r2SCANh gives rhombohedral MoTi₁₅S₃₂ (#166) (remark: the magnetic order is undecided) a site magnetic moment (max.) of 1.20 μ_B and a spontaneous magnetization of 0.02 T.
r2SCAN+rVV10 gives tetragonal Ca₄Sr₄Ba₅ (#87) (remark: the magnetic order is undecided) a site magnetic moment (max.) of 0.05 μ_B, a spontaneous magnetization of 0.01 T and an absolute DOS spin polarization at E_F of 4 %.
r2SCAN+U gives triclinic MoCu₇Sr₁₆O₂₈ (#1) (remark: the magnetic order is undecided) a site magnetic moment (max.) of 0.60 μ_B, a spontaneous magnetization of 0.02 T and an E(lowest non-FM order) − E(FM) of -15 meV per magnetic atom.
r2SCAN gives cubic CoZn₁₂Cd₃Se₁₆ (#217) (remark: the magnetic order is undecided) a site magnetic moment (max.) of 2.40 μ_B, a spontaneous magnetization of 0.05 T and an E(lowest non-FM order) − E(FM) of -3 meV per magnetic atom.
HSE06 predicts that monoclinic Ni₂Ge₃O₈ (#12) has a site magnetic moment (max.) of 1.70 μ_B, a spontaneous magnetization of 0.00 T and an E(lowest non-FM order) − E(FM) of -2 meV per magnetic atom.
r2SCAN+rVV10 gives orthorhombic GaDy (#63) (remark: 4f moments left out) a site magnetic moment (max.) of 0.09 μ_B, a spontaneous magnetization of 0.06 T, an absolute DOS spin polarization at E_F of 37 % and an E(lowest non-FM order) − E(FM) of 9 meV per magnetic atom. Experiment gives GaDy (Cmcm) an ordered moment of 9.8 μB (for Dy, give or take 0.2, at 3 K, by neutron diffraction).
r2SCAN predicts that GdPd2Ga (Pnma) (remark: the magnetic order is undecided) has a site magnetic moment (max.) of 7.10 μ_B, a spontaneous magnetization of 1.16 T, an absolute DOS spin polarization at E_F of 2 % and an E(lowest non-FM order) − E(FM) of 0.0 meV per magnetic atom.
r2SCAN predicts that LuScSi (I4/mmm) has a site magnetic moment (max.) of 0.22 μ_B, a spontaneous magnetization of 0.12 T, an absolute DOS spin polarization at E_F of 41 % and an E(lowest non-FM order) − E(FM) of 10 meV per magnetic atom.
HSE06 gives orthorhombic VZn₂O₄ (#74) a site magnetic moment (max.) of 0.78 μ_B, a spontaneous magnetization of 0.00 T and an E(lowest non-FM order) − E(FM) of -7 meV per magnetic atom.
r2SCAN gives triclinic CuCa₁₆Si₇O₃₂ (#1) (remark: the magnetic order is undecided) a site magnetic moment (max.) of 1.02 μ_B, a spontaneous magnetization of 0.05 T and an E(lowest non-FM order) − E(FM) of 0.0 meV per magnetic atom.
r2SCAN predicts that distorted infinite-layer FeCaO₂ has a site magnetic moment (max.) of 3.23 μ_B, a spontaneous magnetization of 0.00 T and an E(lowest non-FM order) − E(FM) of -102 meV per magnetic atom.
r2SCAN predicts that orthorhombic InRh₂Sc₆ (#71) has a site magnetic moment (max.) of 0.03 μ_B, a spontaneous magnetization of 0.02 T and an absolute DOS spin polarization at E_F of 9 %.
r2SCAN+rVV10 gives thiospinel Ti₂CuS₄ a site magnetic moment (max.) of 0.30 μ_B, a spontaneous magnetization of 0.07 T, an absolute DOS spin polarization at E_F of 53 % and an E(lowest non-FM order) − E(FM) of 5 meV per magnetic atom.
r2SCAN predicts that triclinic Ni₃Cu₂Li₅O₁₀ (#2) has a site magnetic moment (max.) of 0.95 μ_B and a spontaneous magnetization of 0.00 T.
r2SCAN predicts that cubic HgEu₃O (#221) has a site magnetic moment (max.) of 6.71 μ_B, a spontaneous magnetization of 2.10 T, an absolute DOS spin polarization at E_F of 59 % and an E(lowest non-FM order) − E(FM) of 28 meV per magnetic atom.
HSE06 predicts that Li16NiFe8B7O32 (C2) (remark: the magnetic order is undecided) has a site magnetic moment (max.) of 3.80 μ_B, a spontaneous magnetization of 0.06 T and an E(lowest non-FM order) − E(FM) of -60 meV per magnetic atom.
r2SCAN gives MoPt2-type Pt₂V (#71) a site magnetic moment (max.) of 1.10 μ_B, a spontaneous magnetization of 0.00 T, an absolute DOS spin polarization at E_F of 0.00 % and an E(lowest non-FM order) − E(FM) of -49 meV per magnetic atom.
r2SCAN predicts that Ti4InN (Cmcm) has a site magnetic moment (max.) of 0.39 μ_B, a spontaneous magnetization of 0.04 T and an absolute DOS spin polarization at E_F of 1 %.
r2SCAN gives tetragonal Cr₃Al₂₄Ca₁₆SbO₆₄ (#82) a site magnetic moment (max.) of 0.08 μ_B, a spontaneous magnetization of 0.01 T, an absolute DOS spin polarization at E_F of 65 % and an E(lowest non-FM order) − E(FM) of 24 meV per magnetic atom.
r2SCAN+U predicts that TmMn2O6 (P-31m) (remark: 4f moments left out) has a site magnetic moment (max.) of 2.53 μ_B, a spontaneous magnetization of 0.59 T, an absolute DOS spin polarization at E_F of 100 % and an E(lowest non-FM order) − E(FM) of 35 meV per magnetic atom.
r2SCAN gives alpha-Cr₂SrO₄ a site magnetic moment (max.) of 2.38 μ_B, a spontaneous magnetization of 0.00 T and an E(lowest non-FM order) − E(FM) of -45 meV per magnetic atom.
r2SCAN+U gives NaFe3O5 (Cmcm) a site magnetic moment (max.) of 3.89 μ_B, a spontaneous magnetization of 0.00 T and an E(lowest non-FM order) − E(FM) of -181 meV per magnetic atom.
r2SCAN predicts that monoclinic V₁₆Ni₄Cu₃PbO₄₈ (#5) (remark: the magnetic order is undecided) has a site magnetic moment (max.) of 1.62 μ_B, a spontaneous magnetization of 0.11 T and an E(lowest non-FM order) − E(FM) of 0.0 meV per magnetic atom.
r2SCAN gives monoclinic Pd₈MnTe₂ (#12) a site magnetic moment (max.) of 4.25 μ_B, a spontaneous magnetization of 0.00 T, an absolute DOS spin polarization at E_F of 0.00 % and an E(lowest non-FM order) − E(FM) of -25 meV per magnetic atom.